Computed values

With hybrid DFT (HSE06), we obtain for Sc$_2$MnAlO$_6$ [P4/mmm] (at 8 GPa) a largest atomic spin magnetic moment of 2.851 μ_B.
Calculations on PbZnSSe [P3m1] (at 2 GPa) with DFT-PBE yield a cell length a of 4.052 Å, a lattice parameter c of 23.29 Å, a volumetric mass density of 5.770 g/cm^3, an avg. NN distance r$_{NN}$ of 2.533 Å and a mean Zn-site bond distance (CN = 4) of 2.450 Å.
With DFT-PBE, we obtain for AuCrTe$_2$ [P-3m1] a volumetric mass density of 8.772 g/cm^3, an avg. NN distance r$_{NN}$ of 2.848 Å, a cell length a of 4.321 Å, a lattice parameter c of 5.902 Å and a mean Te-site bond distance (CN = 6) of 2.902 Å.
Calculations on ZrTaNbN$_3$ [C2/c] with DFT-PBE yield a cell length a of 5.551 Å, a unit-cell parameter b of 9.388 Å, a lattice parameter c of 5.455 Å, a volumetric mass density of 10.01 g/cm^3, an avg. NN distance r$_{NN}$ of 2.195 Å and a conventional unit-cell parameter β of 108.2 °.
With DFT (r2SCAN), we obtain for GaAl$_2$As$_3$ [P3m1] (-1% biaxial strain in the (11-20) plane) a strain along the (11-20) plane normal of 0.581 %.
With SevenNet-l3i5 (machine-learned potential), we obtain for RuCo [Pm] a min. optical phonon freq. at Γ (imag. as negative) of 50.97 1/cm.
With PBE+D3(BJ), we obtain for NbMoS$_3$Se [P3m1] a heat of formation of -0.99 eV/atom.
With DFT (r2SCAN), we obtain for Ni$_3$Sn$_2$Bi$_2$ [C2/m] a cell length a of 12.49 Å, a unit-cell parameter b of 4.103 Å, a lattice parameter c of 5.473 Å, a volumetric mass density of 10.21 g/cm^3, an avg. NN distance r$_{NN}$ of 2.644 Å and a conventional unit-cell parameter β of 105.4 °.
Calculations on CdMnS$_2$ [C2/m] (+3% biaxial strain in the (001) plane) with DFT-PBE yield a volume of 19.9 Å3/atom.
With RPBE, we obtain for Ruddlesden-Popper Sr$_2$ZrO$_4$ (+2.4% biaxial strain in the (001) plane) a computed E$_g$ (direct) of 3.215 eV.
With DFT-PBE, we obtain for ErCr$_2$Fe$_{10}$ [Immm] a cell length a of 4.659 Å, a unit-cell parameter b of 8.317 Å and a lattice parameter c of 8.407 Å.
With DFT (LDA), we obtain for R8 Sn [R-3] an average DOS within approximately ±0.2 eV of the Fermi level of 0.219 states/eV per atom.
Calculations on SrBaHf2O6 [P4/mmm] with vdW-DF-cx (remark: doubtful) yield a harmonic mean of the directional hole effective masses of 1.216 mₑ.
Calculations on TiAl3-type TaGa$_3$ (-1% biaxial strain in the (001) plane) with DFT-PBE yield a volume of 15.9 Å3/atom. In experiments on unstrained TaGa3 (I4/mmm), the volume is 16.05 Å³/atom (diffraction).
With DFT-PBE, we obtain for Gadox (Gd$_2$O$_2$S) a largest atomic spin magnetic moment of 6.772 μ_B. As measured, it has an ordered moment of 6.78 μB (powder, for Gd, 1.8 K, magnetisation plateau above 12 T).
Calculations on Ge$_5$HfN$_8$ [Pm] with rSCAN yield a computed bandgap of 2.01 eV.
Calculations on InAlO$_3$ [P6$_3$/mmc] (at 3 GPa) with GW (G0W0 from PBE) yield a computed bandgap of 3.93 eV.
Calculations on AlMn [Pm-3m] with DFT-PBEsol (remark: not the ground state) yield a volume of 12.3 Å3/atom.
Calculations on Ba$_2$ZrTiO$_6$ [Fm-3m] (-1.5% uniaxial strain along [111], other dimensions held) with CHGNet 0.3.0 (machine-learned potential) yield an energy relative to the unstrained structure of 2.455 meV/atom and an axial stress under uniaxial loading (tensile positive) of -3.740 GPa.
With DFT-PBEsol, we obtain for GeSi6C7 [R3m] a computed E$_g$ (direct) of 2.757 eV.
With DFT-PBEsol, we obtain for RbCl [Fm-3m] (on the lattice of RbBr) an avg. NN distance r$_{NN}$ of 3.423 Å and a mean Cl-site bond distance (CN = 6) of 3.423 Å.
With DFT-PBEsol, we obtain for SrTiN$_2$ [P4/nmm] (at 15 GPa) a harmonic mean of the directional hole effective masses of 0.275 mₑ.
Calculations on Ti$_2$TaNbCo$_8$ [P3m1] with PET-OMat-S (machine-learned potential) yield a volume of 12.4 Å3/atom.
Calculations on WPtSi [Cmcm] with DFT-PBEsol yield an average DOS within approximately ±0.2 eV of the Fermi level of 0.607 states/eV per atom.
With vdW-DF-C09, we obtain for In$_3$GaAl$_2$N$_6$ [P3m1] a computed bandgap of 0.67 eV.
Calculations on ordered Ta$_{0.5}$Nb$_{0.5}$C [P-6] (+2.25% uniaxial strain along [0001]) with DFT-PBE yield an average strain perpendicular to the loading direction of -0.834 %.
Calculations on Al3As2Sb [Cm] (on the lattice of Ga3As2Sb) with PBE0 yield a computed E$_g$ (direct) of 2.050 eV.
Calculations on double perovskite Sr$_2$GaTaO$_6$ [Fm-3m] (+3% biaxial strain in the (110) plane) with DFT (LDA) yield a computed bandgap of 3.63 eV.
Calculations on ordered W$_{0.75}$Mo$_{0.25}$O$_3$ [P4mm] (at 8 GPa) with DFT (LDA) (remark: doubtful: the gap is so narrow that the bands may be inverted) yield a harmonic mean of the directional hole effective masses of 1.583 mₑ.
With vdW-DF-cx, we obtain for In$_3$AlP$_3$Sb [Pmm2] a computed bandgap of 0.44 eV.
With DFT-PBE, we obtain for LaAuO2 [R-3m] a volume of 19.9 Å3/atom.
Calculations on ordered In$_{0.5}$Al$_{0.5}$Sb [P3m1] with DFT-PBEsol yield a computed bandgap of 0.41 eV.